NiAs-type MoN, +1% uniaxial strain along [11-20] by DFT (PBEsol) => cell parameter along the c axis 5.627 angstrom, theoretical density 9.271 g/cm3, mean nearest-neighbour distance 2.160 angstrom, minimum first-shell coordination distance d_min of N 2.160 angstrom, longest N–neighbour distance in the first coordination sphere 2.163 angstrom, mean lateral strain ε_lat -0.246 %; vs observed: unstrained MoN (hexagonal): density = 9.18 g/cm³ (theoretical (full) density)
3R-WS2, at 0.5 GPa by DFT (LDA) (remark: without LO-TO splitting) => maximum zone-center phonon frequency (no LO-TO splitting) 437 cm⁻¹; vs observed: WS2 (P63/mmc) at ambient pressure: highest zone-centre phonon = 438.3 cm⁻¹ (powder, 300 K, infrared reflectance)
Al3GaO6 (R3) by DFT (PBEsol) => theoretical density 4.631 g/cm3, mean nearest-neighbour distance 1.873 angstrom, unit cell dimension a 4.832 angstrom, cell parameter along the c axis 13.12 angstrom, ⟨d_NN⟩ (Ga site, 3-fold coordination) 1.910 angstrom
HfTiS4 (P-3m1), +2% biaxial strain in the (0001) plane by DFT (LDA) => energy difference ΔE with respect to the unstrained lattice 7.579 meV atom⁻¹, mean in-plane normal stress in the tension-positive convention 3.365 GPa
B2 TiZn (Pm-3m) by DFT (r2SCAN) (remark: doubtful: it includes the strain energy of another functional's geometry) => E_form -0.23 eV/atom
InAlAsBi (P3m1) by DFT (PBE) => lowest optical phonon frequency at Γ (imaginary shown as negative) 27.10 cm⁻¹
post-perovskite CaIrO3, at 4 GPa by DFT (PBE) => unit cell dimension a 3.195 angstrom, length of lattice vector b 9.755 angstrom, cell parameter along the c axis 7.311 angstrom, theoretical density 8.169 g/cm3, mean nearest-neighbour distance 2.079 angstrom, minimum first-shell coordination distance d_min of O 1.983 angstrom; vs observed: CaIrO3 (Cmcm): a = 3.147, b = 9.866, c = 7.302 Å (diffraction, on the paper's own axes)
HfTiN2 (P4/mmm), +2% biaxial strain in the (001) plane, other dimensions held by PET-OMAD-S (machine-learned potential) => lowest optical phonon frequency at Γ (imaginary shown as negative) 191.3 cm⁻¹
CdZn2S2Se (Imm2), on the lattice of MgZn2S2Se by GLLB-SC => computed electronic band gap 2.52 eV
ZrTi3Si2Ge2 (Pmm2) by PET-OMAD-S (machine-learned potential) (remark: without LO-TO splitting) => maximum zone-center phonon frequency (no LO-TO splitting) 349 cm⁻¹
CdNi2Br6, 2D sheet, -2% uniaxial strain in its plane, at right angles to a shortest lattice vector by DFT (LDA) => computed electronic band gap 0.58 eV
Ga3Al2AsSb4 (Imm2), +6.75% shear strain between [100] and [001] by DFT (r2SCAN) => computed smallest direct gap 0.537 eV